Within DD-RSH-CAM, chalcopyrite zinc silicon diphosphide [I-42d, no. 122] (ε_biax = +1% in the (001) plane) is found to have a theoretical Eg of 1.8 eV. Experimentally, ZnSiP2 (chalcopyrite, I-42d) has a band gap of 2.1 eV (earlier experiments on single crystals). HYSe2 [R3m, no. 160] was studied in WC (remark: doubtful: it includes the strain energy of another functional's geometry), where its formation energy from the elements equals -0.8 eV atom⁻¹.